{"compound": "TaW3B4", "space_group": "Pmm2", "method": "DFT-r2SCAN", "K0 [GPa]": 344, "observed": "Ta0.25W0.75B (alloy, Cmcm): bulk modulus 340 GPa (radial X-ray diffraction in a diamond-anvil cell)"}
{"compound": "Ba3Zn2As4", "space_group": "C2/m", "method": "r2SCAN+rVV10", "shear modulus G [GPa]": 28.9, "modulus of elasticity in tension [GPa]": 71.9, "transverse contraction ratio": 0.24, "D_calc [g/cm^3]": 5.62, "bulk modulus [GPa]": 46.6, "universal anisotropy": 0.36}
{"compound": "Sr2HfZrO6", "space_group": "Fm-3m", "method": "DFT-r2SCAN", "max. NQR freq. (O) [MHz]": 0.358}
{"compound": "Ca6PdAg5", "space_group": "Cmmm", "method": "DFT-r2SCAN", "average QTAIM charge of Ca [e]": 1.34, "average QTAIM charge of Pd [e]": -1.64, "average QTAIM charge of Ag [e]": -1.27}